PET-MAD-S 1.6 (machine-learned potential) run on LaSc2Si (#63) finished: formation energy = -0.49 eV per atom
HSE06 run on Cu2Sc3 (#164) finished: formation energy = -0.10 eV per atom
r2SCAN run on Heusler Co2FeGe (#225) finished: formation energy = -0.22 eV per atom; vs experimental value: formation enthalpy -46.39 kJ/mol (powder, 298 K, high-temperature direct synthesis calorimetry)
LDA run on inverse perovskite Ca3OSn (remark: doubtful: it includes the strain energy of another functional's geometry) finished: formation energy = -1.85 eV per atom
LDA run on CdHgSe2Sn2 (#49), superlattice with a 1 + 1 repeat finished: calculated band gap = 0.00 eV
PBEsol run on Ta4VW (Pmmm), 2 + 2 superlattice finished: density of states within about 0.4 eV of the Fermi level = 1.210 states/eV per atom
HSE06+D3 run on GaAlSeS (P3m1) finished: calculated band gap = 2.26 eV
HSE06 run on BiGePSnZn (#1) finished: formation energy = 0.10 eV per atom
PBEsol run on CoInPdTi (#129) finished: formation energy = -0.46 eV per atom
HSE06 run on CoNiPd4 (#129) finished: calculated band gap = 0.00 eV
TM run on AuCeSi (#186) finished: density of states within about 0.4 eV of the Fermi level = 1.532 states/eV per atom, spin polarisation near the Fermi level = 62.48 %, largest spin moment on one atom = 0.832 μB
EAM (force field) run on NiPtCu6 (P4/nmm), 2 + 2 superlattice finished: bulk modulus = 143 GPa
r2SCAN run on CaGe2O6Sr (#123), superlattice with a 1 + 1 repeat finished: volume = 10.7 Å³ per atom
r2SCAN run on Cd2NbZn (#123) finished: density of states within about 0.4 eV of the Fermi level = 0.413 states/eV per atom
r2SCAN run on Sc2SeSi (#63) finished: lattice constant a = 3.885 Å, lattice constant b = 21.07 Å, lattice constant c = 3.761 Å, density = 4.249 g/cm³, mean distance to the nearest neighbour = 2.667 Å, mean distance from Sc to its 6 nearest neighbours = 2.771 Å
MS2 run on GeSb2Se4, free-standing 2D crystal, 2L, θ = 0°, Se aligned over a deeper Se atom (remark: doubtful: the k-mesh, or the interpolation on it, may be too coarse) finished: work function = 5.60 eV
PBEsol run on Cs3RbK2Bi2 (P3m1) finished: formation energy = -0.39 eV per atom
PBEsol run on KNb2O6Rb (#38), superlattice with a 1 + 1 repeat finished: volume = 13.1 Å³ per atom
PBEsol run on CuNb2 (#140) finished: formation energy = 0.09 eV per atom
r2SCAN run on Sc2CoNiZn2 (Pmma), 1 + 1 superlattice finished: mean distance from Ni to its 12 nearest neighbours = 2.726 Å
BEEF-vdW run on gamma AlTi finished: bulk modulus = 115 GPa; vs experimental value: AlTi (γ, P4/mmm): bulk modulus 110 GPa (298 K)
GAM run on HfNbPt2Si2 (#31) finished: density of states within about 0.4 eV of the Fermi level = 0.472 states/eV per atom
LDA run on Co4CuRhTi2 (#123), superlattice with a 1 + 1 repeat finished: density of states within about 0.4 eV of the Fermi level = 1.140 states/eV per atom, largest spin moment on one atom = 0.000 μB
rev-vdW-DF2 run on Pt2S2Se6SnZr (#6), superlattice with a 1 + 1 repeat finished: formation energy = -0.64 eV per atom